Calculated properties

formula	symmetry	system	functional	remark	result	experimental value
LiC6	P6/mmm	(10-10) surface, 7.5 Å film	PBE+D3(BJ)	-	work function φ 5.61 eV	-
ordered GaP0.5As0.5	R3m, no. 160	-	DFT-LDA	-	average volume per atom 20.8 Å³ per atom	-
GaAlO3	R-3, no. 148	(11-20) face, 7.4-Å-thick slab	GGA-PBE	-	average nearest-neighbor distance 1.857 Å; separation of the film's two opposite outermost atomic planes 6.887 Å; smallest interatomic separation 1.769 Å	-
ordered BiSbSe0.5Te2.5	Cm, no. 8	neutral Se on the Bi site (site 2 of 2), 30 atoms/cell	r2SCAN+D3(BJ)	-	mean outward relaxation of the nearest neighbours around the defect -0.088 Å; largest displacement magnitude among host-lattice atoms 0.272 Å	-
ordered Sn0.5Si0.25Ge0.25O2	Immm, no. 71	-	SevenNet-l3i5 (machine-learned potential)	-	G_Hill 110.7 GPa; VRH-averaged elastic modulus E 281.8 GPa; maximum phonon frequency at Γ (simulation cell) 775.0 cm⁻¹; energy of mixing ΔE_mix (reference states: SnSiO4 and SnGeO4, both in space group Cmmm) 5.242 meV atom⁻¹	-
PbHgTe2	R3m, no. 160	free-standing 2D crystal, 2L	PW91	-	direction-averaged hole mass mh (harmonic mean) 0.823 m_0	-
MnCoGe	P63/mmc	(11-20) surface, 4.0 Å film	DFT-LDA	-	calculated Eg 0.00 eV	-
W4S7Se	Pm	neutral Se-on-S antisite (site 5 of 7), 24-atom cell	PBE0@PBE	-	calculated widest band gap in the vicinity of the Fermi level 1.994 eV; calculated energy gap between occupied and unoccupied states 1.994 eV	-
low-temperature Ni3Sn2	-	-	GGA-PBEsol	-	average volume per atom 14.7 Å³ per atom	-
Nb3Mo3C5N	P31m, no. 157	-	SevenNet-l3i5 (machine-learned potential)	-	C44 68.80 GPa; Poisson's ratio from the Hill-averaged bulk and shear moduli 0.314	-
Zn2ScGa3O8	R-3m, no. 166	-	GGA-PBEsol	-	average electron effective mass 0.25 m_0	-
TiMoC	P3m1	-	PET-OMAD-S (machine-learned potential)	doubtful: the cell is unstable against strain in DFT	K0 212 GPa	-
half-Heusler TiCoSb	F-43m	-	r²SCAN	-	calculated widest band gap in the vicinity of the Fermi level 1.201 eV; calculated energy gap between occupied and unoccupied states 1.201 eV	-
Li6LaYBi4	P2/m, no. 10	neutral Y on the Li site (site 3 of 4), relative to the pure elements, supercell of 24 atoms	MACE-MPA-0 (machine-learned potential)	-	defect formation energy 0.15 eV	-
ordered PbZr0.5Ti0.5O3	I4mm, no. 107	-	GGA-PBEsol	-	average volume per atom 13.3 Å³ per atom	-
GaAl3N4	R-3m	(11-20) surface, 7.3 Å film	GGA-PBE	-	calculated Eg 0.20 eV	GaAl3N4 (alloy, P63mc): band gap = 5.2 eV (film, doped, 295 K, photoluminescence)
Ga7FeSe8	P3m1, no. 156	two dopants in close proximity	PBE+D3(BJ)	-	cell length a 7.550 Å; cell parameter along the c axis 15.47 Å; shortest Fe–Fe distance 2.177 Å	-
pyrite-type MgTe2	-	I-for-Te substitution, 1/16 substitution	r²SCAN	doubtful: it includes the strain energy of another functional's geometry	substitution energy 0.06 eV	-
MgSnN2	R3m	(11-20) surface, 8.4 Å film	r²SCAN	-	electron affinity (EA) 4.66 eV	-
Te2Se	P1, no. 1	-	GGA-PBE	-	mass density 5.850 g/cc; average nearest-neighbor distance 2.679 Å; average bond length from Te to its 2 closest atoms 2.771 Å; average bond length from Se to its 2 closest atoms 2.679 Å	-
Rb2SnBr4Cl2	I4/mmm, no. 139	-	GGA-PBEsol	-	direction-averaged optical dielectric constant 3.378; mean long-wavelength refractive index 1.838	-
ordered Cd0.5Hg0.5S	Pmn2_1, no. 31	(100) face, 4.2-Å-thick slab	HSE06@PBE	-	IP 6.52 eV	-
ordered Al0.6Ga0.4As0.6Sb0.4	R3m, no. 160	-	GGA-PBE	-	E_form -0.29 eV per atom	-
HfSiSe	P4/nmm	(100) surface, 7.1 Å film	r²SCAN	-	IP 5.03 eV	-